Relaxed structures from a DFT study of Mo on Pb's site in PbSe (Fm-3m)

They can include metastable forms and reference structures, such as a clean host or a free molecule. Learned potentials proposed many of the starting structures, and made any amorphous part.

A periodic cell (MoPb63Se64, charge +1, atomic moments summing to 2.6 μB), relaxed in r2SCAN+rVV10:
128
Lattice="-12.2813 0 12.2813 0 12.2813 12.2813 -12.2813 12.2813 0" pbc="T T T"
Se -12.281 12.286 2.714
Pb -12.275 9.245 3.046
Pb -15.317 12.286 3.045
Pb -6.131 3.077 3.077
Se -3.062 3.07 3.071
Pb -9.201 6.149 3.081
Se -6.135 6.145 3.07
Pb -3.066 6.142 3.078
Se -9.208 9.219 3.073
Pb -6.137 9.214 3.082
Se -6.137 3.07 6.144
Pb -3.068 3.078 6.141
Pb -12.275 6.145 6.148
Se -9.211 6.145 6.147
Pb -6.134 6.147 6.147
Se -3.06 6.146 6.145
Pb -15.352 9.214 6.141
Se -12.277 9.23 6.131
Pb -9.199 9.214 6.144
Se -6.136 9.219 6.145
Pb -3.07 9.214 6.148
Pb -18.417 12.284 6.145
Se -15.335 12.286 6.126
Se -9.223 12.286 6.129
Se -12.277 15.344 6.13
Pb -9.204 3.078 6.15
Pb -12.278 12.289 6.202
Pb -12.278 3.049 9.244
Se -9.211 3.07 9.219
Pb -6.14 3.078 9.213
Pb -15.35 6.141 9.212
Se -12.278 6.131 9.232
Pb -9.204 6.142 9.216
Se -6.137 6.146 9.221
Pb -3.069 6.149 9.212
Pb -18.421 9.214 9.21
Se -15.346 9.218 9.217
Pb -12.277 9.187 9.191
Se -9.21 9.218 9.219
Pb -6.133 9.214 9.211
Se -3.064 9.219 9.217
Pb -21.517 12.286 9.245
Se -18.437 12.285 9.228
Pb -15.382 12.287 9.181
Se -12.278 12.287 9.184
Pb -9.175 12.287 9.185
Se -6.123 12.286 9.23
Se -15.346 15.354 9.216
Pb -12.278 15.389 9.189
Se -9.211 15.354 9.219
Se -12.277 18.442 9.231
Se -12.277 2.715 12.286
Pb -15.319 3.048 12.284
Pb -18.414 6.145 12.287
Se -15.331 6.131 12.285
Se -9.221 6.13 12.288
Pb -12.275 6.203 12.287
Pb -21.516 9.246 12.288
Se -18.432 9.229 12.286
Pb -15.371 9.187 12.285
Se -12.276 9.184 12.287
Pb -9.179 9.187 12.289
Se -6.122 9.23 12.286
Mo -24.558 12.286 12.286
Se -21.849 12.286 12.282
Pb -18.361 12.289 12.285
Se -15.378 12.286 12.285
Pb -12.275 12.294 12.287
Se -9.178 12.287 12.286
Pb -6.191 12.288 12.285
Se -2.707 12.287 12.286
Pb -21.516 15.327 12.287
Se -18.433 15.343 12.285
Se -6.123 15.343 12.285
Pb -15.373 15.389 12.284
Se -12.276 15.39 12.286
Pb -9.178 15.39 12.288
Pb -18.416 18.428 12.287
Se -15.332 18.442 12.285
Pb -12.275 18.381 12.288
Se -9.22 18.443 12.288
Pb -15.317 21.525 12.285
Se -12.276 21.852 12.286
Se -12.275 6.13 15.342
Pb -21.518 12.286 15.326
Se -18.433 12.285 15.339
Se -6.118 12.286 15.341
Pb -24.556 15.328 15.328
Se -12.274 18.443 15.342
Se -15.343 9.218 15.352
Pb -12.274 9.187 15.384
Se -9.207 9.219 15.355
Pb -15.378 12.287 15.387
Se -12.276 12.287 15.385
Pb -9.17 12.287 15.392
Se -21.49 15.353 15.354
Pb -18.418 15.359 15.36
Se -15.343 15.354 15.352
Pb -12.274 15.39 15.385
Se -9.209 15.353 15.354
Pb -21.481 18.425 15.362
Se -18.415 18.428 15.352
Pb -15.346 18.431 15.359
Pb -18.411 21.496 15.362
Se -15.343 21.501 15.352
Se -12.276 9.23 18.44
Pb -18.417 12.284 18.427
Se -15.332 12.285 18.439
Pb -12.277 12.289 18.372
Se -9.221 12.285 18.444
Se -12.277 15.342 18.44
Pb -21.484 15.359 18.426
Se -18.417 15.352 18.426
Pb -15.349 15.358 18.43
Pb -24.557 18.428 18.428
Se -21.492 18.428 18.429
Pb -18.416 18.428 18.428
Se -15.341 18.427 18.426
Pb -21.481 21.496 18.432
Se -18.418 21.501 18.425
Pb -15.32 12.287 21.523
Pb -18.414 15.358 21.494
Se -15.346 15.353 21.498
Pb -21.484 18.431 21.497
Se -18.418 18.427 21.502
Pb -24.559 21.525 21.526
Se -21.491 21.501 21.5
Se -12.276 12.286 21.856

A periodic cell (MoPb26Se27, charge +4), relaxed in HSE06:
54
Lattice="9.2109 0 -9.2109 0 9.2109 -9.2109 9.2109 9.2109 0" pbc="T T T"
Se 9.182 9.204 -15.838
Se 12.28 12.266 -15.362
Se 15.386 15.368 -15.394
Pb 9.213 6.153 -15.317
Pb 9.204 12.257 -15.336
Pb 15.329 12.315 -15.334
Pb 12.316 15.311 -15.325
Se 9.196 6.134 -12.276
Se 6.144 9.206 -12.288
Pb 9.241 9.217 -12.283
Se 12.294 9.21 -12.297
Se 9.2 12.284 -12.277
Pb 12.305 12.313 -12.309
Se 15.36 12.256 -12.282
Pb 15.328 15.31 -12.312
Se 12.246 15.369 -12.256
Se 2.592 9.205 -9.251
Se 9.212 2.509 -9.224
Se 6.156 6.131 -9.233
Se 12.272 6.135 -9.206
Pb 3.11 6.153 -9.215
Pb 9.222 6.204 -9.206
Pb 15.334 6.162 -9.206
Pb 6.134 9.218 -9.188
Se 9.213 9.213 -9.214
Pb 12.285 9.21 -9.239
Se 15.831 9.213 -9.188
Mo 18.414 9.209 -9.211
Pb 9.208 12.224 -9.218
Pb 3.094 12.26 -9.225
Se 6.154 12.287 -9.229
Se 12.272 12.288 -9.201
Pb 15.321 12.273 -9.212
Se 9.218 15.913 -9.216
Se 6.179 3.053 -6.179
Se 9.224 6.135 -6.16
Se 3.065 6.164 -6.154
Pb 3.064 9.209 -6.159
Se 9.229 12.288 -6.16
Pb 6.102 0.002 -6.104
Pb 3.102 3.115 -6.115
Pb 6.122 6.108 -6.117
Se 6.129 9.211 -6.136
Pb 9.189 9.21 -6.134
Se 12.281 9.216 -6.147
Pb 3.115 0.002 -3.113
Pb 6.113 3.114 -3.104
Pb 3.1 6.109 -3.094
Se 6.145 6.155 -3.075
Pb 9.225 6.167 -3.095
Pb 6.156 9.213 -3.063
Pb 9.22 12.269 -3.108
Se 3.039 3.052 -3.042
Se 9.247 9.214 -2.599

A periodic cell (MoPb26Se27, charge +2, net moment 2 μB), relaxed in HSE06:
54
Lattice="9.2109 0 -9.2109 0 9.2109 -9.2109 9.2109 9.2109 0" pbc="T T T"
Se 9.178 9.206 -15.79
Se 12.279 12.256 -15.362
Pb 12.291 15.32 -15.351
Se 15.356 15.371 -15.374
Pb 6.125 9.209 -15.333
Pb 15.356 12.311 -15.342
Se 9.202 6.166 -12.266
Pb 3.095 9.211 -12.301
Se 6.139 9.202 -12.291
Pb 9.241 9.219 -12.262
Se 12.3 9.208 -12.309
Se 9.209 12.243 -12.262
Se 15.353 12.246 -12.286
Pb 12.3 12.311 -12.285
Pb 9.225 15.344 -12.251
Pb 15.358 15.319 -12.284
Se 12.266 15.371 -12.285
Pb 9.224 3.087 -12.244
Se 9.207 2.648 -9.22
Pb 6.184 3.086 -9.206
Pb 12.258 3.084 -9.211
Se 6.164 6.166 -9.227
Pb 9.221 6.182 -9.208
Se 12.246 6.171 -9.222
Se 2.644 9.206 -9.247
Pb 6.164 9.219 -9.189
Se 9.212 9.215 -9.215
Pb 12.265 9.218 -9.235
Se 15.775 9.203 -9.189
Se 6.166 12.242 -9.219
Se 12.249 12.249 -9.217
Pb 9.222 12.311 -9.206
Pb 6.176 15.341 -9.204
Pb 12.264 15.342 -9.216
Se 9.207 15.747 -9.221
Se 6.15 3.041 -6.158
Pb 9.22 3.085 -6.173
Se 3.061 6.168 -6.157
Se 9.208 6.174 -6.183
Pb 3.046 9.209 -6.174
Pb 9.195 9.218 -6.161
Se 9.212 12.248 -6.179
Pb 9.213 15.34 -6.165
Pb 3.082 3.105 -6.137
Pb 6.141 6.116 -6.135
Se 6.12 9.209 -6.132
Se 12.278 9.212 -6.15
Se 3.06 3.042 -3.069
Pb 6.152 3.104 -3.066
Pb 3.084 6.116 -3.077
Se 6.137 6.159 -3.079
Pb 6.176 9.218 -3.042
Se 9.238 9.204 -2.657
Mo 9.209 9.206 -0.012

A periodic cell (MoPb26Se27, charge +1, net moment 3 μB), relaxed in HSE06:
54
Lattice="9.2109 0 -9.2109 0 9.2109 -9.2109 9.2109 9.2109 0" pbc="T T T"
Se 9.216 9.205 -15.726
Pb 6.156 9.211 -15.359
Se 12.28 12.273 -15.361
Se 15.363 15.358 -15.389
Pb 15.366 12.293 -15.342
Pb 12.306 15.351 -15.337
Se 9.19 6.151 -12.275
Pb 3.071 9.212 -12.273
Se 6.132 9.202 -12.293
Pb 9.222 9.217 -12.296
Se 12.241 9.207 -12.263
Se 9.193 12.255 -12.277
Pb 12.298 12.293 -12.277
Se 15.338 12.262 -12.3
Pb 15.358 15.342 -12.284
Se 12.25 15.358 -12.277
Pb 9.219 3.061 -12.228
Pb 9.222 15.367 -12.24
Se 9.204 2.652 -9.225
Pb 6.202 3.059 -9.211
Pb 12.252 3.062 -9.199
Pb 3.055 6.158 -9.199
Se 6.153 6.15 -9.238
Pb 9.231 6.207 -9.199
Se 12.247 6.158 -9.217
Se 2.702 9.205 -9.215
Pb 6.133 9.218 -9.21
Se 9.21 9.218 -9.218
Pb 12.312 9.218 -9.21
Se 15.702 9.2 -9.232
Se 6.151 12.255 -9.235
Pb 9.229 12.296 -9.199
Se 12.253 12.262 -9.214
Pb 6.189 15.367 -9.208
Se 9.201 15.743 -9.226
Se 6.153 3.053 -6.176
Pb 9.232 3.062 -6.178
Se 3.065 6.149 -6.153
Pb 0.02 6.157 -6.162
Se 9.212 6.16 -6.182
Se 6.169 9.207 -6.185
Se 12.275 9.212 -6.156
Se 9.215 12.263 -6.176
Pb 3.094 3.081 -6.126
Pb 6.154 6.132 -6.132
Pb 3.079 9.214 -6.14
Pb 9.219 9.22 -6.118
Se 3.041 3.053 -3.065
Pb 6.147 3.077 -3.072
Pb 3.085 6.133 -3.065
Se 6.126 6.142 -3.09
Pb 6.147 9.211 -3.071
Se 9.194 9.202 -2.728
Mo 9.205 9.209 -0.013

A periodic cell (MoPb26Se27, net moment 4 μB), relaxed in HSE06:
54
Lattice="9.2109 0 -9.2109 0 9.2109 -9.2109 9.2109 9.2109 0" pbc="T T T"
Pb 12.293 12.276 -18.372
Se 9.2 9.214 -15.76
Pb 9.27 12.275 -15.35
Se 12.254 12.274 -15.385
Se 15.333 15.351 -15.414
Pb 6.226 9.213 -15.347
Pb 12.347 15.351 -15.294
Se 9.153 6.145 -12.32
Se 6.086 9.197 -12.341
Pb 9.244 9.22 -12.268
Se 12.209 9.204 -12.306
Pb 6.178 12.28 -12.253
Se 9.153 12.254 -12.325
Se 15.299 12.26 -12.34
Se 12.223 15.351 -12.305
Pb 9.247 3.073 -12.197
Pb 6.181 6.148 -12.248
Pb 12.321 6.138 -12.227
Pb 3.083 9.213 -12.204
Pb 12.32 12.291 -12.231
Pb 9.253 15.355 -12.204
Se 9.173 2.669 -9.255
Se 6.109 6.146 -9.272
Se 15.634 9.197 -9.277
Se 6.103 12.252 -9.273
Se 9.171 15.725 -9.258
Pb 6.234 3.074 -9.184
Pb 3.091 6.165 -9.156
Pb 9.267 6.172 -9.162
Se 12.227 6.159 -9.23
Se 2.665 9.214 -9.227
Pb 6.165 9.218 -9.187
Se 9.206 9.219 -9.225
Pb 12.351 9.22 -9.174
Pb 9.267 12.311 -9.163
Se 12.223 12.273 -9.229
Pb 6.226 15.353 -9.179
Se 6.123 3.056 -6.207
Se 3.044 6.145 -6.173
Se 9.198 6.157 -6.201
Se 6.121 9.204 -6.218
Se 12.24 9.211 -6.187
Se 9.199 12.275 -6.203
Pb 3.132 3.078 -6.088
Pb 6.205 6.138 -6.109
Pb 0.064 6.165 -6.129
Pb 3.116 9.214 -6.105
Pb 9.257 9.219 -6.08
Pb 6.201 12.29 -6.11
Se 3.009 3.056 -3.094
Se 6.087 6.133 -3.128
Pb 6.165 9.214 -3.055
Se 9.15 9.197 -2.793
Mo 9.172 9.204 -0.045

A periodic cell (MoPb26Se27, charge +3, net moment 1 μB), relaxed in HSE06:
54
Lattice="9.2109 0 -9.2109 0 9.2109 -9.2109 9.2109 9.2109 0" pbc="T T T"
Se 9.186 9.209 -15.793
Se 12.29 12.267 -15.358
Se 15.382 15.37 -15.389
Pb 6.122 9.212 -15.329
Pb 15.341 12.305 -15.343
Pb 12.302 15.32 -15.344
Se 9.195 6.15 -12.265
Se 6.142 9.206 -12.29
Pb 9.239 9.215 -12.296
Se 12.3 9.21 -12.304
Se 9.201 12.267 -12.263
Pb 12.296 12.304 -12.307
Se 15.353 12.258 -12.287
Pb 15.349 15.319 -12.294
Pb 9.227 15.372 -12.257
Se 12.252 15.369 -12.265
Se 9.212 2.613 -9.219
Pb 6.158 3.058 -9.208
Se 6.166 6.146 -9.234
Pb 9.223 6.174 -9.209
Se 12.259 6.151 -9.211
Se 2.641 9.209 -9.247
Pb 6.137 9.215 -9.19
Se 9.215 9.212 -9.216
Pb 12.292 9.209 -9.239
Se 15.787 9.213 -9.19
Se 6.167 12.272 -9.228
Pb 9.209 12.253 -9.223
Se 12.26 12.276 -9.204
Pb 6.171 15.373 -9.2
Pb 12.274 15.366 -9.223
Se 9.216 15.807 -9.217
Se 6.176 3.053 -6.173
Pb 9.206 3.052 -6.176
Se 3.074 6.164 -6.152
Se 9.226 6.156 -6.177
Pb 3.046 9.213 -6.176
Se 12.284 9.215 -6.15
Se 9.233 12.272 -6.174
Pb 9.215 15.364 -6.16
Pb 3.085 3.105 -6.138
Pb 6.136 6.119 -6.125
Se 6.128 9.211 -6.135
Pb 9.196 9.21 -6.133
Pb 0.008 3.059 -3.06
Pb 6.133 3.104 -3.088
Pb 3.092 6.118 -3.09
Se 6.136 6.155 -3.081
Pb 12.31 9.211 -3.102
Se 3.047 3.053 -3.049
Pb 6.179 9.211 -3.041
Se 9.241 9.213 -2.654
Pb 3.048 3.049 -0.021
Mo 9.213 9.211 -0.011

A periodic cell (MoPb26Se27), relaxed in HSE06:
54
Lattice="9.2109 0 -9.2109 0 9.2109 -9.2109 9.2109 9.2109 0" pbc="T T T"
Se 9.289 9.239 -15.598
Se 12.354 12.284 -15.293
Se 15.429 15.37 -15.32
Pb 9.174 9.182 -12.446
Pb 15.289 15.336 -12.354
Pb 12.225 12.269 -12.333
Se 9.262 6.158 -12.225
Se 6.221 9.216 -12.219
Se 12.344 9.222 -12.213
Se 9.273 12.292 -12.221
Se 15.416 12.286 -12.239
Se 12.327 15.374 -12.219
Pb 12.19 3.047 -9.272
Pb 9.143 6.011 -9.298
Pb 5.987 9.196 -9.265
Pb 12.192 9.192 -9.277
Pb 9.142 12.114 -9.3
Pb 15.327 12.226 -9.297
Pb 12.185 15.334 -9.269
Se 6.233 6.16 -9.181
Se 12.337 6.182 -9.164
Mo 0.051 9.19 -9.202
Se 2.838 9.245 -9.156
Se 9.219 9.159 -9.215
Se 15.862 9.239 -9.169
Se 6.217 12.286 -9.175
Se 12.313 12.282 -9.153
Se 9.289 15.796 -9.164
Se 9.29 2.678 -9.147
Pb 9.162 15.334 -6.254
Pb 9.156 3.033 -6.244
Pb 6.095 6.114 -6.204
Pb 12.233 6.122 -6.203
Pb 3.011 9.203 -6.21
Pb 9.158 9.175 -6.241
Pb 15.327 9.192 -6.229
Pb 6.099 12.267 -6.211
Pb 12.231 12.255 -6.204
Se 6.21 3.069 -6.106
Se 3.143 6.166 -6.09
Se 9.28 6.173 -6.11
Se 6.233 9.213 -6.097
Se 12.36 9.224 -6.086
Se 9.286 12.281 -6.117
Pb 6.08 3.062 -3.143
Pb 3.025 6.114 -3.13
Pb 9.152 6.149 -3.096
Pb 6.108 9.2 -3.114
Pb 12.208 9.191 -3.111
Pb 9.141 12.225 -3.111
Se 3.124 3.072 -3.017
Se 6.2 6.143 -3.024
Se 9.269 9.257 -2.587
Pb 6.125 6.161 -0.071

A periodic cell (MoPb26Se27, net moment 4 μB), relaxed in HSE06:
54
Lattice="9.2109 0 -9.2109 0 9.2109 -9.2109 9.2109 9.2109 0" pbc="T T T"
Se 9.291 9.225 -15.644
Se 12.352 12.286 -15.299
Se 15.427 15.361 -15.336
Pb 9.163 9.181 -12.364
Pb 15.291 15.338 -12.358
Pb 12.22 12.274 -12.336
Se 15.401 12.276 -12.251
Se 9.245 6.141 -12.225
Se 6.212 9.21 -12.231
Se 12.323 9.217 -12.206
Se 9.249 12.266 -12.227
Se 12.316 15.364 -12.223
Pb 12.204 3.06 -9.271
Pb 9.153 6.098 -9.285
Pb 6.073 9.185 -9.275
Pb 12.233 9.188 -9.264
Pb 9.152 12.215 -9.285
Pb 15.336 12.245 -9.284
Pb 12.195 15.337 -9.266
Se 9.281 2.677 -9.159
Se 6.22 6.143 -9.197
Se 12.336 6.167 -9.16
Mo 0.063 9.209 -9.169
Se 2.799 9.227 -9.15
Se 9.229 9.193 -9.211
Se 15.806 9.212 -9.196
Se 6.213 12.262 -9.193
Se 12.328 12.274 -9.156
Se 9.269 15.76 -9.171
Pb 9.165 3.055 -6.234
Pb 6.098 6.119 -6.209
Pb 12.243 6.131 -6.193
Pb 3.041 9.196 -6.185
Pb 9.172 9.184 -6.203
Pb 15.335 9.195 -6.233
Pb 6.099 12.272 -6.215
Pb 12.242 12.262 -6.195
Pb 9.17 15.336 -6.241
Se 6.213 3.069 -6.117
Se 3.141 6.157 -6.092
Se 9.283 6.16 -6.105
Se 6.234 9.213 -6.12
Se 12.355 9.224 -6.086
Se 9.288 12.272 -6.108
Pb 6.077 3.054 -3.149
Pb 3.016 6.12 -3.128
Pb 9.153 6.141 -3.093
Pb 6.102 9.194 -3.124
Pb 12.203 9.198 -3.102
Pb 9.152 12.243 -3.099
Se 3.11 3.071 -3.017
Se 6.191 6.14 -3.039
Se 9.243 9.222 -2.641
Pb 6.132 6.139 -0.071

A periodic cell (MoPb26Se27, charge +4), relaxed in DD-RSH-CAM:
54
Lattice="9.2109 0 -9.2109 0 9.2109 -9.2109 9.2109 9.2109 0" pbc="T T T"
Se 9.182 9.204 -15.84
Se 12.281 12.267 -15.36
Se 15.388 15.369 -15.396
Pb 9.214 6.157 -15.325
Pb 9.206 12.254 -15.343
Pb 15.334 12.313 -15.338
Pb 12.314 15.315 -15.326
Se 9.195 6.133 -12.274
Se 6.146 9.206 -12.286
Pb 9.241 9.217 -12.286
Se 12.296 9.21 -12.298
Se 9.199 12.285 -12.276
Pb 12.302 12.312 -12.305
Se 15.36 12.257 -12.283
Pb 15.329 15.313 -12.311
Se 12.244 15.369 -12.255
Se 2.592 9.205 -9.25
Se 9.212 2.512 -9.223
Se 6.157 6.13 -9.234
Se 12.27 6.134 -9.205
Pb 3.103 6.156 -9.214
Pb 9.222 6.202 -9.206
Pb 15.34 6.165 -9.208
Pb 6.132 9.218 -9.188
Se 9.213 9.213 -9.214
Pb 12.288 9.21 -9.239
Se 15.833 9.214 -9.188
Mo 18.415 9.209 -9.211
Pb 9.208 12.226 -9.219
Pb 3.087 12.257 -9.223
Se 6.156 12.288 -9.23
Se 12.27 12.288 -9.199
Pb 15.328 12.27 -9.214
Se 9.218 15.909 -9.216
Se 6.18 3.053 -6.18
Se 9.225 6.134 -6.161
Se 3.066 6.163 -6.153
Pb 3.061 9.209 -6.161
Se 9.231 12.288 -6.162
Pb 6.106 0.001 -6.109
Pb 3.101 3.112 -6.117
Pb 6.125 6.11 -6.122
Se 6.127 9.211 -6.134
Pb 9.188 9.21 -6.131
Se 12.279 9.217 -6.149
Pb 3.111 0.002 -3.109
Pb 6.114 3.11 -3.103
Pb 3.096 6.111 -3.09
Se 6.144 6.154 -3.076
Pb 9.223 6.17 -3.088
Pb 6.158 9.212 -3.061
Pb 9.218 12.266 -3.101
Se 3.038 3.052 -3.04
Se 9.247 9.215 -2.598

A periodic cell (MoPb26Se27, charge +4), relaxed in DD-RSH-CAM:
54
Lattice="9.2109 0 -9.2109 0 9.2109 -9.2109 9.2109 9.2109 0" pbc="T T T"
Se 9.194 9.205 -15.78
Pb 9.202 12.246 -15.363
Se 12.277 12.271 -15.364
Se 15.379 15.365 -15.387
Pb 9.214 6.165 -15.344
Pb 15.339 12.303 -15.346
Pb 12.302 15.33 -15.337
Se 9.201 6.136 -12.276
Se 6.148 9.208 -12.284
Pb 9.232 9.215 -12.293
Se 12.285 9.21 -12.287
Se 9.202 12.281 -12.275
Pb 12.296 12.304 -12.299
Se 15.363 12.262 -12.282
Pb 15.344 15.33 -12.297
Se 12.254 15.367 -12.262
Se 9.215 2.569 -9.224
Se 6.154 6.131 -9.229
Se 12.27 6.137 -9.207
Pb 3.086 6.161 -9.213
Pb 9.221 6.192 -9.207
Pb 15.36 6.172 -9.207
Se 2.64 9.206 -9.244
Pb 6.13 9.217 -9.194
Se 9.215 9.212 -9.216
Pb 12.293 9.209 -9.231
Se 15.776 9.211 -9.2
Mo 18.412 9.212 -9.208
Pb 9.208 12.234 -9.217
Pb 3.069 12.252 -9.227
Se 6.155 12.288 -9.228
Se 12.273 12.286 -9.203
Pb 15.347 12.26 -9.213
Se 9.218 15.855 -9.218
Se 6.169 3.057 -6.172
Se 9.221 6.137 -6.161
Se 3.064 6.158 -6.154
Pb 3.056 9.208 -6.163
Se 12.277 9.216 -6.151
Se 9.225 12.287 -6.158
Pb 6.118 0.002 -6.12
Pb 3.086 3.095 -6.129
Pb 6.131 6.118 -6.126
Se 6.134 9.21 -6.142
Pb 9.193 9.211 -6.13
Pb 3.103 0.004 -3.103
Pb 6.124 3.096 -3.092
Pb 3.093 6.117 -3.084
Se 6.149 6.149 -3.073
Pb 9.225 6.174 -3.068
Pb 6.162 9.211 -3.057
Pb 9.221 12.261 -3.083
Se 3.046 3.055 -3.049
Se 9.242 9.213 -2.648

A periodic cell (MoPb26Se27, charge +2, net moment 2 μB), relaxed in DD-RSH-CAM:
54
Lattice="9.2109 0 -9.2109 0 9.2109 -9.2109 9.2109 9.2109 0" pbc="T T T"
Se 9.184 9.205 -15.756
Se 12.282 12.256 -15.358
Pb 12.288 15.32 -15.354
Se 15.353 15.374 -15.372
Pb 6.133 9.209 -15.342
Pb 15.358 12.314 -15.343
Se 9.202 6.167 -12.266
Pb 3.087 9.211 -12.292
Se 6.143 9.202 -12.287
Pb 9.241 9.219 -12.268
Se 12.299 9.208 -12.308
Se 9.21 12.243 -12.264
Se 15.352 12.244 -12.288
Pb 12.299 12.313 -12.283
Pb 15.359 15.318 -12.283
Se 12.267 15.375 -12.287
Pb 9.223 3.08 -12.243
Pb 9.224 15.35 -12.249
Se 9.206 2.659 -9.221
Pb 6.185 3.08 -9.207
Pb 12.256 3.076 -9.21
Se 6.164 6.166 -9.227
Pb 9.221 6.174 -9.208
Se 12.249 6.171 -9.222
Se 2.678 9.205 -9.242
Pb 6.159 9.218 -9.19
Se 9.212 9.216 -9.215
Pb 12.271 9.217 -9.235
Se 15.742 9.205 -9.195
Se 6.164 12.242 -9.219
Se 12.25 12.25 -9.217
Pb 9.221 12.317 -9.207
Pb 6.178 15.348 -9.205
Pb 12.263 15.348 -9.216
Se 9.209 15.737 -9.219
Se 6.149 3.038 -6.155
Pb 9.22 3.078 -6.175
Se 3.062 6.17 -6.155
Se 9.208 6.174 -6.18
Pb 3.041 9.208 -6.178
Pb 9.195 9.217 -6.156
Se 12.275 9.213 -6.153
Se 9.212 12.248 -6.178
Pb 9.213 15.347 -6.166
Pb 3.08 3.105 -6.139
Pb 6.142 6.113 -6.137
Se 6.12 9.209 -6.133
Se 3.062 3.039 -3.07
Pb 6.154 3.104 -3.063
Pb 3.082 6.114 -3.077
Se 6.135 6.16 -3.082
Pb 6.179 9.219 -3.038
Se 9.232 9.206 -2.69
Mo 9.21 9.206 -0.012

A periodic cell (MoPb26Se27, charge +1, net moment 3 μB), relaxed in DD-RSH-CAM:
54
Lattice="9.2109 0 -9.2109 0 9.2109 -9.2109 9.2109 9.2109 0" pbc="T T T"
Se 9.216 9.205 -15.725
Pb 6.156 9.211 -15.359
Se 12.28 12.273 -15.36
Se 15.364 15.359 -15.389
Pb 15.367 12.293 -15.343
Pb 12.306 15.351 -15.337
Se 9.19 6.151 -12.275
Pb 3.071 9.212 -12.273
Se 6.132 9.202 -12.293
Pb 9.221 9.217 -12.303
Se 12.24 9.207 -12.263
Se 9.194 12.255 -12.277
Pb 12.297 12.293 -12.276
Se 15.338 12.262 -12.3
Pb 15.358 15.342 -12.284
Se 12.25 15.359 -12.276
Pb 9.218 3.061 -12.229
Pb 9.22 15.366 -12.242
Se 9.205 2.653 -9.224
Pb 6.201 3.059 -9.212
Pb 12.253 3.063 -9.199
Pb 3.056 6.157 -9.199
Se 6.154 6.15 -9.237
Pb 9.23 6.197 -9.2
Se 12.248 6.158 -9.216
Se 2.703 9.205 -9.214
Pb 6.125 9.217 -9.211
Se 9.211 9.219 -9.218
Pb 12.319 9.218 -9.21
Se 15.701 9.201 -9.231
Se 6.151 12.255 -9.235
Pb 9.228 12.305 -9.2
Se 12.254 12.262 -9.214
Pb 6.187 15.365 -9.209
Se 9.202 15.744 -9.226
Se 6.154 3.052 -6.176
Pb 9.232 3.063 -6.177
Se 3.066 6.149 -6.152
Pb 0.02 6.156 -6.161
Se 9.213 6.16 -6.181
Se 6.169 9.207 -6.185
Se 12.275 9.212 -6.156
Se 9.216 12.263 -6.175
Pb 3.094 3.081 -6.126
Pb 6.155 6.133 -6.133
Pb 3.081 9.214 -6.139
Pb 9.219 9.22 -6.111
Se 3.041 3.053 -3.064
Pb 6.146 3.076 -3.072
Pb 3.084 6.133 -3.065
Se 6.126 6.142 -3.09
Pb 6.144 9.211 -3.074
Se 9.194 9.202 -2.729
Mo 9.205 9.21 -0.013

A periodic cell (MoPb26Se27, net moment 4 μB), relaxed in DD-RSH-CAM:
54
Lattice="9.2109 0 -9.2109 0 9.2109 -9.2109 9.2109 9.2109 0" pbc="T T T"
Pb 12.292 12.277 -18.374
Se 9.204 9.215 -15.757
Pb 9.268 12.276 -15.351
Se 12.258 12.274 -15.381
Se 15.337 15.351 -15.413
Pb 6.222 9.213 -15.35
Pb 12.345 15.351 -15.296
Pb 6.176 6.146 -12.252
Se 9.155 6.145 -12.316
Se 6.088 9.197 -12.339
Pb 9.239 9.219 -12.275
Se 12.211 9.204 -12.302
Pb 6.174 12.28 -12.257
Se 9.155 12.255 -12.321
Se 15.301 12.26 -12.337
Se 12.225 15.352 -12.301
Pb 9.244 3.073 -12.202
Pb 12.318 6.138 -12.229
Pb 3.081 9.213 -12.208
Pb 12.317 12.29 -12.233
Pb 9.25 15.354 -12.209
Se 9.175 2.669 -9.253
Se 6.112 6.146 -9.271
Se 15.636 9.197 -9.275
Se 6.107 12.252 -9.272
Se 9.173 15.727 -9.256
Pb 6.228 3.074 -9.187
Pb 3.089 6.164 -9.158
Pb 9.264 6.168 -9.165
Se 12.229 6.159 -9.226
Se 2.669 9.215 -9.223
Pb 6.158 9.217 -9.191
Se 9.206 9.219 -9.225
Pb 12.355 9.22 -9.177
Pb 9.264 12.314 -9.167
Se 12.226 12.274 -9.226
Pb 6.221 15.352 -9.182
Se 6.127 3.056 -6.206
Se 3.047 6.146 -6.17
Se 9.201 6.157 -6.199
Se 6.125 9.204 -6.216
Se 12.244 9.211 -6.183
Se 9.202 12.276 -6.201
Pb 3.13 3.078 -6.09
Pb 6.203 6.138 -6.112
Pb 0.062 6.165 -6.13
Pb 3.116 9.213 -6.105
Pb 9.254 9.219 -6.077
Pb 6.199 12.289 -6.113
Se 3.011 3.056 -3.09
Se 6.09 6.134 -3.126
Pb 6.158 9.213 -3.061
Se 9.152 9.197 -2.791
Mo 9.174 9.204 -0.042
